Within r2SCAN meta-GGA, an As dopant on a S site (site 2 of 2) in rhombohedral ScIn3S6 in R3 (1-in-18 replacement) is found to have a computed largest Eg near the Fermi energy of 0.480 eV and a computed energy of the lowest unoccupied state relative to the highest occupied state of 0.480 eV.

Within PET-OMat-S (machine-learned potential), Li substituting for Ag in SrPtAgGa2 in Cmme (1 in 6) is found to have a ΔE_sub of -0.04 eV.

Within optB88-vdW, tetragonal HfTi2NbN4 in P4mm is found to have a density of states within about 0.4 eV of the Fermi energy of 0.418 states/eV per atom.

a tetragonal IrNiO4(110) slab in I4_1md (6.6-Å-thick slab) was studied in SevenNet-l3i5 (machine-learned potential), where its γ_surf equals 0.90 J/m^2.

tetragonal MgZr2Ti in P4/mmm was studied in EAM (force field), where its lowest Γ-point phonon frequency excluding acoustic modes (imaginary reported as negative) equals 92.38 cm^-1.

triclinic Sn2Si5 in P1 was studied in r2SCAN meta-GGA, where its lattice constant a equals 4.048 Å, its cell length b equals 9.116 Å and its c-axis lattice parameter equals 10.00 Å.

Within r2SCAN meta-GGA, a triclinic CsSnSe3(100) slab in P-1 (17.7-Å-thick slab) is found to have an electron affinity of 3.81 eV.

tetragonal BeCdSe2 in P-4m2 was studied in r2SCAN meta-GGA, where its computed largest Eg near the Fermi energy equals 2.039 eV and its computed energy of the lowest unoccupied state relative to the highest occupied state equals 2.039 eV.

An Al dopant on a B site in hR24-tungsten triboride (1-in-24 replacement) was studied in HSE06 hybrid DFT, where its density of states within about 0.4 eV of the Fermi energy equals 0.085 states/eV per atom.

Within DFT (PBEsol), a neutral Zn-site vacancy (site 1 of 3) in orthorhombic Ba4PdZn3 in Pmm2 (periodic cell with 32 atoms) is found to have a density of states within about 0.4 eV of the Fermi energy of 0.883 states/eV per atom.

a rhombohedral BaAgZn2(11-20) slab in R-3m (4.5-Å-thick slab) was studied in r2SCAN meta-GGA, where its γ_surf equals 0.69 J/m^2.

Within WC, tetragonal Ca2Pt4AuSn3 in P-4m2 is found to have a density of states within about 0.4 eV of the Fermi energy of 0.441 states/eV per atom.

A neutral Ge-site vacancy (6-fold site) in trigonal Nb10Ge7 in P-31m (34-atom supercell, Ge-rich conditions) was studied in r2SCAN meta-GGA, where its E_f equals 1.46 eV.

The (10-10) surface of Nb3V3Pt2 in R32 (4.0 Å film) was studied in vdW-DF, where its density of states within about 0.2 eV of the Fermi energy equals 1.143 states/eV per atom.

Within SevenNet-0 (machine-learned potential), a neutral Fe-site vacancy in tetragonal BaFeP in P4/nmm (24-atom supercell, referenced to the pure elements) (remark: doubtful: it relaxed to a cell whose proportions differ from the given one's by over 8%) is found to have an E_f of 0.43 eV.

Within BEEF-vdW, triclinic Mg2Pt3Pd8 in P-1 (remark: doubtful: it includes the strain energy of another functional's geometry) is found to have an enthalpy of formation of -0.31 eV per atom.

Within DFT-LDA, an Y dopant on a Sr site in tetragonal strontium titanate (1-in-8 replacement) is found to have a computed largest Eg near the Fermi energy of 2.134 eV and a computed energy of the lowest unoccupied state relative to the highest occupied state of 0.000 eV. As measured, undoped SrTiO3 (perovskite, I4/mcm) has a band gap of 3.26 eV (single crystal, 3 K, optical absorption).

Li substituting for Hg in Cd3HgS2Se2 in R3m (1 in 4) was studied in r2SCAN meta-GGA, where its ΔE_sub equals -1.04 eV.

Within HSE06 hybrid DFT, tetragonal Nb5S2 in I4/mmm is found to have a density of states within about 0.2 eV of the Fermi energy of 0.520 states/eV per atom.

Within DFT (PBEsol), orthorhombic ZrNi2Si6 in Immm is found to have a volume per atom of 14.6 Å³/atom.

Within HSE06 hybrid DFT, tetragonal Mg2HgZnSe4 in I-42m is found to have a computed E_gap of 2.10 eV.

Within rVV10, Mo2ReSe6 in Cm is found to have an enthalpy of formation of -0.40 eV per atom.

trigonal SnGe2Se2Te in P3m1 was studied in DFT-LDA, where its computed largest Eg near the Fermi energy equals 0.305 eV and its computed energy of the lowest unoccupied state relative to the highest occupied state equals 0.305 eV.

a tetragonal LaAg3Al(100) slab in I4mm (4.3-Å-thick slab) was studied in HSE06 hybrid DFT (remark: doubtful), where its density of states within about 0.2 eV of the Fermi energy equals 0.605 states/eV per atom.